Simulation summary

* B2 LaMg (Pm-3m): DFT-PBE elastic stiffness c44 35.69 GPa, isotropic Poisson ratio (VRH) 0.254, v_L (polycrystal) 3.768 km s⁻¹, shear sound speed (polycrystalline) 2.163 km s⁻¹, Debye temperature (elastic) 227.3 K
* PbCaHf2O6 (P4/mmm): HSE06@PBE calculated smallest direct gap 4.631 eV
* cubic perovskite LaAlO3, +2% biaxial strain parallel to (001): DFT-HSE06 calculated smallest direct gap 4.717 eV; vs measured: unstrained LaAlO3 (R-3c): band gap = 5.6 eV (single crystal, optical measurement)
* Zr2N2ClBr, sheet: DFT-r2SCAN (remark: doubtful: it includes the strain energy of another functional's geometry) E_f -2.06 eV atom⁻¹
* CoCuO4 (Amm2): DFT (LDA) (remark: doubtful: it includes the strain energy of another functional's geometry) E_f -0.72 eV atom⁻¹
* In2Ga2SSe3 (P3m1): DFT-r2SCAN (remark: doubtful: it includes the strain energy of another functional's geometry) E_f -0.68 eV atom⁻¹
* Pb2SeTe (P4/mmm): DFT-PBE V/N 32.9 Å³/atom
* sphalerite (ZnS), +3% shear deformation between [110] and [001]: DFT-PBEsol (remark: without LO-TO splitting) highest-frequency Γ mode without LO–TO splitting 283 cm^-1; vs measured: unstrained ZnS (F-43m): highest zone-centre phonon = 278 cm⁻¹ (at 16 K, by Raman scattering)
* LT-LiCoO2: PBE+U total magnetic moment per atom 0.00 Bohr magnetons per atom
* CrI2 (P21), +4.5% biaxial strain parallel to (010): r2SCAN+D3(BJ) a-axis lattice constant 4.085 Å, lattice parameter b 13.19 Å, lattice parameter c 4.425 Å, ρ_calc 4.787 g/cm^3, average nearest-neighbor distance ⟨d_NN⟩ 2.774 Å, shortest I–X distance (X in the first shell) 2.774 Å; vs measured: unstrained CrI2 (phase not stated): density = 5.2 g/cm³
* HfZrMoN3 (P3m1): DFT-PBEsol average DOS within approximately ±0.4 eV of the Fermi level 0.490 states/eV per atom
* ReMoO6 (P6/mmm), +2% biaxial strain in the (10-10) plane: DFT-PBEsol lattice parameter c 7.717 Å, ρ_calc 5.139 g/cm^3, average nearest-neighbor distance ⟨d_NN⟩ 1.897 Å, shortest Re–X distance (X in the first shell) 1.889 Å, longest Re–X distance (X = first-shell neighbor) 1.924 Å, lattice strain Δd/d_0 of the (10-10) planes -0.652 %
* MnFeGe (P63/mmc), +0.5% biaxial strain parallel to (0001): DFT-PBEsol total magnetic moment per atom 0.94 Bohr magnetons per atom
* NaBaCeAsO6 (F-43m), -4.5% biaxial strain parallel to (001), zero out-of-plane strain: PET-OMat-S (machine-learned potential) E_strained − E_unstrained 67.84 meV per atom, mean in-plane normal stress in the tension-positive convention -19.67 GPa
* Cs4CdAsP (R3m): DFT-PBEsol (remark: doubtful) mean high-frequency relative permittivity 5.511, long-wavelength refractive index n_∞ averaged over polarisation directions 2.348
* Ba2LaSbO6 (R-3), -2% biaxial strain parallel to (0001): DFT-r2SCAN calculated band gap 5.11 eV